{"compound": "zircon-type TmPO4", "method": "HSE06", "lattice constant a [Å]": 6.823, "lattice constant c [Å]": 5.939, "experiment": "a = 6.83, c = 5.98 Å (xenotime, single crystal, single-crystal X-ray diffraction)"}
{"compound": "pyrite-type RuS2", "space_group": "Pa-3", "method": "revTPSS", "lattice constant a [Å]": 5.621, "experiment": "a = 5.58 Å (pyrite)"}
{"compound": "LaB4", "space_group": "P4/mbm, No. 127", "method": "HSE06", "lattice constant a [Å]": 7.293, "lattice constant c [Å]": 4.170, "experiment": "a = 7.323, c = 4.181 Å (tetragonal)"}
{"compound": "AlTi2C MAX phase", "method": "PBE", "lattice constant a [Å]": 3.066, "lattice constant c [Å]": 13.746, "experiment": "a = 3.058, c = 13.649 Å (polycrystal)"}
{"compound": "monazite-type EuPO4", "method": "optB88-vdW", "lattice constant a [Å]": 6.419, "lattice constant b [Å]": 6.950, "lattice constant c [Å]": 8.109, "cell angle β [degrees]": 126.41, "experiment": "b = 6.862 Å (diffraction, on the paper's own axes)"}
{"compound": "MAX-phase Ti2GeC", "method": "OFR2", "lattice constant a [Å]": 3.076, "lattice constant c [Å]": 12.837, "experiment": "a = 3.07, c = 12.93 Å (MAX phase)"}
{"compound": "Pd2HfGa", "space_group": "Fm-3m", "method": "RPBE", "lattice constant a [Å]": 6.482}
{"compound": "ZrCuCsS3", "space_group": "Cmcm, No. 63", "method": "SCAN", "lattice constant a [Å]": 3.780, "lattice constant b [Å]": 15.486, "lattice constant c [Å]": 9.831, "experiment": "a = 3.781 Å (single crystal, 293 K, single-crystal X-ray diffraction, on the paper's own axes)"}
{"compound": "V6BaO11", "space_group": "P6_3/mmc, No. 194", "method": "vdW-DF2", "lattice constant a [Å]": 5.938, "lattice constant c [Å]": 13.552}
{"compound": "GdK3F6", "space_group": "P2_1/c, No. 14", "method": "r2SCANh", "lattice constant a [Å]": 6.333, "lattice constant b [Å]": 6.607, "lattice constant c [Å]": 10.869, "cell angle β [degrees]": 124.02, "experiment": "a = 6.376, b = 6.592 Å (single crystal, single-crystal X-ray diffraction, on the paper's own axes)"}
{"compound": "Zn2Te3O8", "space_group": "C2/c, No. 15", "method": "BLYP", "remark": "it relaxed far from the starting structure", "lattice constant a [Å]": 14.537, "lattice constant b [Å]": 5.178, "lattice constant c [Å]": 12.783, "cell angle β [degrees]": 101.30, "experiment": "a = 12.681, b = 5.2, c = 11.786 Å (single crystal, single-crystal X-ray diffraction, on the paper's own axes)"}
{"compound": "rock-salt LiCl", "method": "HSEsol", "lattice constant a [Å]": 5.052, "experiment": "a = 5.14 Å (rock-salt, 323 K, salt in PDMS foam, dry N2, partly dehydrated, in situ XRD)"}
{"compound": "InCsTe2", "space_group": "C2/c, No. 15", "method": "r2SCAN", "lattice constant a [Å]": 12.561, "lattice constant b [Å]": 12.561, "lattice constant c [Å]": 18.311, "cell angle β [degrees]": 99.82}
{"compound": "InNaO2", "space_group": "R-3m, No. 166", "method": "r2SCAN", "lattice constant a [Å]": 3.240, "lattice constant c [Å]": 16.279, "experiment": "a = 3.235 Å (rhombohedral delafossite, hexagonal setting)"}
{"compound": "L21 AlHfPd2", "method": "HSE06", "lattice constant a [Å]": 6.393, "experiment": "a = 6.367 Å (295 K, powder X-ray diffraction)"}
{"compound": "hcp Cd", "method": "revTPSS", "lattice constant a [Å]": 2.962, "lattice constant c [Å]": 5.472, "experiment": "a = 2.979, c = 5.618 Å"}
{"compound": "Sb2O3", "space_group": "Fd-3m, No. 227", "method": "r2SCAN+D3", "lattice constant a [Å]": 11.119, "experiment": "a = 11.152 Å (senarmontite, cubic, 299 K)"}
{"compound": "Al2SiO6H2", "space_group": "Pnma, No. 62", "method": "SCAN", "lattice constant a [Å]": 8.939, "lattice constant b [Å]": 8.508, "lattice constant c [Å]": 4.658}
{"compound": "VNdO4", "space_group": "I4_1/amd, No. 141", "method": "AM05", "lattice constant a [Å]": 7.355, "lattice constant c [Å]": 6.389, "experiment": "a = 7.31, c = 6.42 Å (ZrSiO4 type)"}
{"compound": "AlNb4C3 MAX phase", "method": "B3LYP", "lattice constant a [Å]": 3.164, "lattice constant c [Å]": 24.273, "experiment": "a = 3.13, c = 24.12 Å"}
{"compound": "CdCs2Ge3Se8", "space_group": "P2_12_12_1, No. 19", "method": "r2SCAN", "lattice constant a [Å]": 7.804, "lattice constant b [Å]": 13.164, "lattice constant c [Å]": 18.044, "experiment": "a = 7.705, b = 12.682, c = 17.821 Å (293 K, diffraction, on the paper's own axes)"}
{"compound": "Ag3VO4", "space_group": "C2/c", "method": "BLYP", "lattice constant a [Å]": 11.277, "lattice constant b [Å]": 5.211, "lattice constant c [Å]": 10.410, "cell angle β [degrees]": 118.58, "experiment": "a = 10.188, b = 4.975, c = 10.201 Å (single crystal, 153 K, single-crystal X-ray diffraction, on the paper's own axes)"}
{"compound": "Cu2Sc", "space_group": "I4/mmm, No. 139", "method": "r2SCANh", "lattice constant a [Å]": 3.272, "lattice constant c [Å]": 8.331}
{"compound": "Pb4Ga4GeS12", "space_group": "P-421c", "method": "LDA", "lattice constant a [Å]": 12.513, "lattice constant c [Å]": 5.919, "experiment": "a = 12.673, c = 6.128 Å (tetragonal)"}